Simulation summary

We ran r²SCAN on TaInFe2O6 (R3, no. 146) and found that its ρ_calc is 7.321 g/cm3, its average nearest-neighbour interatomic distance is 2.007 Å, its lattice parameter a is 5.274 Å, its lattice parameter c is 14.22 Å and its mean distance between the Fe site and its first-shell neighbors is 2.104 Å. We ran HSE06@PBE on a sheet of Hf3TeSeS4 and found that its electron affinity χ is 4.6 eV. When Cu2CoSiTe4 (I-42m) is calculated with WC (remark: not the ground state), the magnetic moment per atom is 0.3 μB per atom. When PbSiOSe2 (P2_12_12_1, no. 19) is calculated with PBEsol, the formation energy from the elements is -1.1 eV/atom. We ran r²SCAN on MoWNbS6 (P3m1, no. 156) (ε_[11-20] = +1.5%, uniaxial) and found that its D(E) averaged from about 0.2 eV below to about 0.2 eV above E_F is 0.294 states/eV per atom. When Pb2MgSn2S5 (R-3m) is calculated with HSE06, the cell volume per atom is 24 Å3/atom. We ran HSE12s on an ultrathin sheet of Ge2SeTe and found that its computed lowest direct band-gap energy E_dir is 0.985 eV and its harmonic average of the effective mass of holes over crystal directions is 0.105 mₑ. We ran rigid-ion Morse (force field) on titania (P6_3/mmc, no. 194) and found that its cell volume per atom is 23 Å3/atom. In experiments on TiO2 (P42/mnm), the volume is 10.39 Å³/atom (300 K, diffraction).